Volume: theory against experiment

K3Lu(PO4)2 (P-3). Measurements give 14.68 Å³/atom (diffraction). Calculations give 14.52 Å³/atom with r²SCAN0 and 14.65 Å³/atom with DFT-r2SCAN.

RbAuTe (Pmma). Experiment gives 36.20 Å³/atom (diffraction). Calculations give 37.08 Å³/atom with DFT-r2SCAN, 38.79 Å³/atom with DFT-PBE, 35.86 Å³/atom with HSEsol, 37.08 Å³/atom with r²SCANh and 35.5 Å³/atom with DFT-PBEsol.

orthorhombic GdAlO3. In the lab it is 10.38 Å³/atom (295 K, diffraction). Calculations give 10.95 Å³/atom with BLYP, 10.31 Å³/atom with DFT-PBEsol, 10 Å³/atom with DFT (LDA), 10.65 Å³/atom with DFT-PBE and 10.37 Å³/atom with DFT-r2SCAN.

KGe (P-43n). In the lab it is 32.65 Å³/atom (296 K, diffraction). Calculations give 32.49 Å³/atom with DFT-r2SCAN.

Ruddlesden–Popper Sr4Ru3O10 (Cmce). Experiment gives 12.87 Å³/atom (diffraction). Calculations give 12.81 Å³/atom with DFT-r2SCAN.

GeNb3S6 (P63/mcm). In the lab it is 19.47 Å³/atom (diffraction). Calculations give 19.48 Å³/atom with r²SCAN+rVV10, 20.07 Å³/atom with DFT-PBE and 19.82 Å³/atom with DFT-r2SCAN.

η-Ti3Cu3O. Measurements give 12.68 Å³/atom (diffraction). Calculations give 12.43 Å³/atom with DFT-r2SCAN.

UH12C8O6 (P-1). Experiment gives 9.39 Å³/atom (298 K, diffraction). Calculations give 8.85 Å³/atom with r²SCAN+rVV10.